TaNb2CN2 (C2/m), at 8 GPa by PBE -> electronic DOS in a window of about ±0.4 eV centered on the Fermi energy 0.414 states/eV per atom
ErCuSn (F-43m) by PBEsol -> net magnetic moment μ 0.91 μ_B/atom
Ga3P2Bi (I-4m2) by PBE+D3(BJ) -> formation enthalpy -0.16 eV atom⁻¹
CuLaOS (P4/nmm, tetragonal) by PBE (remark: without LO-TO splitting) -> highest Γ-point phonon frequency 450 cm^-1
L10 FePt (P4/mmm, tetragonal) by PBEsol (remark: not the ground state) -> volume per atom 13.3 Å^3/atom; vs measured: volume 13.80 Å³/atom (diffraction)
Zn<sub>3</sub>Hg<sub>2</sub>S<sub>4</sub>Se (Imm2, orthorhombic), [100], [010] shear strain component = +1.5% by PBEsol -> conduction-band effective mass 0.07 m₀
TiCoAgAl intermetallic (P4mm, tetragonal), -3.6% biaxial strain parallel to (001), zero out-of-plane strain by WC -> computed E<sub>gap</sub> 0.00 eV
Hf<sub>2</sub>S<sub>3</sub>Se, 2D form by PBEsol -> formation enthalpy -1.58 eV atom⁻¹
Hg<sub>3</sub>Li intermetallic (P6<sub>3</sub>/mmc, hexagonal), with the lattice vectors of Hg<sub>3</sub>Ga by r2SCAN -> electronic DOS in a window of about ±0.2 eV centered on the Fermi energy 0.287 states/eV per atom
SrBeTiPb<sub>2</sub> intermetallic (P4/nmm, tetragonal), biaxially strained by +1.5% in the (001) plane by PET-OMat-S (machine-learned potential) -> elastic strain energy 2.900 meV per atom, mean in-plane normal stress in the tension-positive convention 1.168 GPa
AuSn<sub>2</sub>Sb<sub>2</sub> (gold tin antimonide) (C222, orthorhombic) by PBEsol -> volume per atom 25.4 Å^3/atom
Bi<sub>3</sub>AlO<sub>6</sub> (bismuth aluminum oxide) (Imm2, orthorhombic) by PBEsol -> formation enthalpy -1.60 eV atom⁻¹